## Cd3ZnSeTe3 in R3m
DFT-HSE06 results
E_f: -0.64 eV atom⁻¹

## ullmannite-type IrBiTe
DFT-HSE06 results
remark: doubtful: it includes the strain energy of another functional's geometry
E_f: -0.42 eV atom⁻¹

## CdAg in R-3m, #166
PET-OMat-S (machine-learned potential) results
E_f: -0.05 eV atom⁻¹
measured: CdAg (Pm-3m): formation enthalpy -18 kJ/mol

## Cu2GeS3 in Cmc21, #36
DFT-HSE06 results
remark: doubtful: it includes the strain energy of another functional's geometry
E_f: -0.43 eV atom⁻¹
measured: Cu2GeS3 (Cc): formation enthalpy -213.7 kJ/mol, or -0.3691 eV/atom (298 K, EMF)

## Ba2YPdO6 in Fm-3m, #225
DFT-r2SCAN results
E_f: -2.39 eV atom⁻¹

## RuAg4 in R-3m, #166
r2SCAN+rVV10 results
E_f: 0.24 eV atom⁻¹

## Pb2CdS3 in Immm, #71
MACE-MPA-0 (machine-learned potential) results
E_f: -0.51 eV atom⁻¹

## BaSrZnGe in Amm2
DFT-r2SCAN results
E_f: -0.46 eV atom⁻¹

## Cd2MgS2Te in P3m1, #156
DFT-PBEsol results
E_f: -0.72 eV atom⁻¹

## BaGaPO in P3m1, #156
MACE-MPA-0 (machine-learned potential) results
E_f: -1.54 eV atom⁻¹

## Ca2Pd3Cu in R-3m, #166
DFT (LDA) results
E_f: -0.65 eV atom⁻¹

## K2LiSb in F-43m, #216
DFT-r2SCAN results
E_f: -0.53 eV atom⁻¹

## Ga3BP4 in R3m, #160
AM05 results
remark: doubtful: it includes the strain energy of another functional's geometry
E_f: -0.23 eV atom⁻¹

## ScNi2Si2 in I4/mmm, #139
DFT (LDA) results
remark: doubtful: it includes the strain energy of another functional's geometry
E_f: -0.84 eV atom⁻¹

## Au4Ag in I4/mmm
DFT-r2SCAN results
E_f: -0.03 eV atom⁻¹

## Cu6SiO8 in F-43m, #216
DFT-PBEsol results
E_f: -0.55 eV atom⁻¹